Computed values

formula	symmetry	system	theory	remark	result	observed
ordered CsK0.5Rb0.5Te3	Cm	-	HSE06	-	formation enthalpy -0.83 eV/atom	-
ordered CdSn0.5Ge0.5Sb2	Ama2	-	HSE06	-	calculated energy band gap 0.00 eV	-
ordered MgS0.5Se0.5	I-42d	-	PET-OMat-S (machine-learned potential)	-	incompressibility 49 GPa	-
Y3RhPd2Ga3	P-62m	-	r2SCAN	-	formation enthalpy -0.93 eV/atom	-
TiPd6Bi	P4/mmm	-	r2SCAN	-	near-Fermi-level density of states (DOS, window half-width ≈ 0.2 eV) 0.493 states/eV per atom	-
GaSeS	P1	-	HISS	-	calculated min. direct gap 2.115 eV; reciprocal of the direction-averaged inverse hole effective mass 0.941 m₀	-
K2BaIrO4	I-4m2	+1% (001) biaxial strain	r2SCAN	-	net magnetic moment μ 0.00 Bohr magnetons per atom	-
VMo2	P21/m	-	RPA@r2SCAN	-	formation enthalpy -0.10 eV/atom	-
ordered Mg0.5Zn0.5Se0.25Te0.75	P-4m2	-	r2SCAN	-	average electron effective mass 0.18 m₀	-
Al3P2As	P3m1	-	PBEsol	without LO-TO splitting	maximum zone-center phonon frequency (no LO-TO splitting) 434 1/cm	-
ordered Mg0.4Zn0.6S0.4Se0.6	Imm2	-	PBEsol	-	atomic volume 22.4 Å³ per atom	-
CoNiCu4Al4	Cm	-0.5% uniaxial strain along [001]	r2SCAN	-	lattice parameter a 11.58 Å; length of lattice vector b 4.012 Å; unit-cell edge length c 6.635 Å; density 6.166 g/cm^3; mean NN distance 2.399 Å; minimum first-shell coordination distance d_min of Co 2.403 Å	-
TiNbRu3Al3	Pmm2	-	SCAN	doubtful: it includes the strain energy of another functional's geometry	formation enthalpy -0.48 eV/atom	-
hcp Ru	P63/mmc	-0.75% uniaxial strain along [11-20]	SevenNet-0 (machine-learned potential)	-	atomic volume 13.9 Å³ per atom	unstrained Ru (P63/mmc): volume = 13.57 Å³/atom (diffraction)
ZnInPTe	R3m	-	PBEsol	-	calculated energy band gap 0.52 eV	-
SOCl2	P21/c	at 2 GPa	rev-vdW-DF2	doubtful	average electron effective mass 1.90 m₀	-
Sn2Cr3Se8	C2/m	-	r2SCAN	-	near-Fermi-level density of states (DOS, window half-width ≈ 0.4 eV) 0.273 states/eV per atom; spin polarization ratio near the Fermi energy 10.71 %; maximum site-projected spin moment 3.071 Bohr magnetons	-
ScAg2O4	I41/a	-	SevenNet-l3i5 (machine-learned potential)	-	incompressibility 135 GPa	-
YInTi2O7	Imma	-	r2SCAN	doubtful	reciprocal of the direction-averaged inverse hole effective mass 1.017 m₀	-
Sc2Si4O11	P-1	-	r2SCAN+rVV10	-	average electron effective mass 1.40 m₀	-
MoS2	P-6m2	-	rev-vdW-DF2	-	atomic volume 19.5 Å³ per atom	MoS2 (R3m): volume = 17.68 Å³/atom (diffraction)
NaInS2	I-42d	-	PBEsol	-	average electron effective mass 0.27 m₀	-
TiCo	Pm-3m	[111] axis strained uniaxially by -3.6%	HSE06	-	calculated energy band gap 0.00 eV	unstrained TiCo (Pm-3m): band gap = 0 eV (a metal, no gap)
Hf2Ni2Au	P4/mbm	(100) biaxial strain, ε_∥ = -3%, ε_⊥ = 0	HSE06	-	calculated energy band gap 0.00 eV	-